First-principles data

When WC-type ZrTe (-1.5% axial strain in the [1-100] direction) is calculated with HSE06, the theoretical electronic band gap is 0.00 eV.
When L10 PtFe is calculated with r2SCAN+rVV10 (remark: not the ground state), the magnetic moment is 0.00 Bohr magnetons per atom. Measurements on PtFe (P4/mmm) find a net moment of 1.7 μB/atom.
When Ba3SSe2 (Immm) (sheared by +4.5% between the [001] and [100] axes) is calculated with DD-r2SCANH, the theoretical electronic band gap is 3.41 eV.
When Ge10SSeTe8 (C2/m) is calculated with HSE06, the theoretical lowest direct band-gap energy E_dir is 0.233 eV.